Computed values

We ran r2SCAN meta-GGA on orthorhombic ZnPdPt₂O₆ [Cmmm, No. 65] and found that its computed minimum direct band gap with spin-orbit coupling is 1.02 eV.
We ran r2SCAN+rVV10 on trigonal ordered CdTe₀.₂Se₀.₈ [P3m1, No. 156] and found that its computed minimum direct band gap with spin-orbit coupling is 0.18 eV. When CdTe0.2Se0.8 (alloy, P63mc) is measured, the band gap is 1.56 eV (film, optical absorption).
We ran r2SCAN+rVV10 on rhombohedral SbSiSe₃ [R3̄, No. 148] and found that its computed minimum direct band gap with spin-orbit coupling is 0.65 eV.
We ran r2SCAN+rVV10 on Sn(BF4)2 [C2/m] and found that its computed minimum direct band gap with spin-orbit coupling is 5.61 eV.
We ran r2SCAN meta-GGA on triclinic SbO(SO₄) [P1̄, No. 2] and found that its computed minimum direct band gap with spin-orbit coupling is 2.45 eV.
When tetragonal BaSrHfS₄ [I4mm, No. 107] is calculated with r2SCAN+rVV10, the computed minimum direct band gap with spin-orbit coupling is 1.18 eV.
When Ca6N2Te3 [R-3c] is calculated with r2SCAN+rVV10, the computed minimum direct band gap with spin-orbit coupling is 2.38 eV.
We ran r2SCAN meta-GGA on rhombohedral Cu₃TaTeS₃ [R3m, No. 160] and found that its computed minimum direct band gap with spin-orbit coupling is 2.23 eV.
When monoclinic Ba₂GeTe₂S₂ [P2₁/m, No. 11] is calculated with r2SCAN+rVV10, the computed minimum direct band gap with spin-orbit coupling is 1.20 eV.
When tetragonal ordered Mg₀.₂Cd₀.₈Te [I4̄m2, No. 119] is calculated with r2SCAN+rVV10, the computed minimum direct band gap with spin-orbit coupling is 1.22 eV.
When monoclinic Be₂Sn₂As₃P [C2, No. 5] is calculated with r2SCAN meta-GGA, the computed minimum direct band gap with spin-orbit coupling is 1.12 eV.
When SnB2S4 [Cccm] is calculated with r2SCAN meta-GGA, the computed minimum direct band gap with spin-orbit coupling is 1.97 eV.
When trigonal YSiTe₃ [P3̄1m, No. 162] is calculated with r2SCAN+rVV10, the computed minimum direct band gap with spin-orbit coupling is 1.15 eV.
We ran r2SCAN meta-GGA on hexagonal KGe₃TaO₉ [P6̄c2, No. 188] and found that its computed minimum direct band gap with spin-orbit coupling is 4.52 eV.
We ran r2SCAN meta-GGA on cubic PtS₂ (platinum disulfide) [Fd3̄m, No. 227] and found that its computed minimum direct band gap with spin-orbit coupling is 1.57 eV.
When trigonal ordered MoTe₀.₅S₁.₅ [P3m1, No. 156] is calculated with r2SCAN+rVV10, the computed minimum direct band gap with spin-orbit coupling is 0.79 eV.